When CdTe (F-43m) is measured, the volume is 34.01 Å³/atom (diffraction). zinc-blende cadmium telluride in F-43m, no. 216 was studied in MS-B86bl, where its volume equals 36 Å³/atom.

Within r²SCAN+rVV10, YCo2P2 in Fmmm, no. 69 is found to have a volume of 14 Å³/atom.

Fr2Se2S in Cmc2_1, no. 36 was studied in r2SCAN, where its volume equals 41 Å³/atom.

AgSn4 in Ccce, no. 68 was studied in PBEsol, where its volume equals 25 Å³/atom.